With PBE+D3, we obtain for Ga$_2$InN$_3$ (Imm2) a cell volume per atom of 13.0 Å³/atom. Calculations on zinc-blende boron monophosphide (-1% uniaxial strain along [111]) with PBE+D3(BJ) yield a minimum optical phonon frequency ω$_{min}$ at the Γ point (imaginary modes negative) of 824.2 cm-1 and an average electronic part of the relative permittivity of 9.183. As measured, unstrained BP (zinc-blende, F-43m) has an electronic permittivity of 8.2. Calculations on Ga$_8$Hf (I4/mmm) with PET-OMAD-S (machine-learned potential) yield a c$_{11}$ of 52.96 GPa, a c$_{12}$ of 112.4 GPa, a c$_{13}$ of 64.09 GPa, a c$_{33}$ of 102.9 GPa and a c$_{44}$ of -13.91 GPa. With SevenNet-l3i5 (machine-learned potential), we obtain for TiLaRbO$_4$ (I4mm) a minimum optical phonon frequency ω$_{min}$ at the Γ point (imaginary modes negative) of -133.6 cm-1. Calculations on MgPbZn2Te4 (P-4m2) with SCAN (remark: doubtful: it includes the strain energy of another functional's geometry) yield an E$_f$ of -0.47 eV per atom. With PET-OMat-S (machine-learned potential), we obtain for GaAuSSe (R3m) a cell volume per atom of 19.3 Å³/atom. Calculations on trigonal Te (P3121) (+1.2% uniaxial strain along [1-100]) with PBE yield a cell volume per atom of 35.2 Å³/atom. When unstrained Te (P3221) is measured, the volume is 33.77 Å³/atom (diffraction). With GW (G0W0@LDA), we obtain for WZ aluminium arsenide (on the lattice of GaAs) a calculated direct band gap of 2.321 eV. Experiment gives unstrained AlAs (F-43m) a smallest direct gap of 3.01 eV (300 K).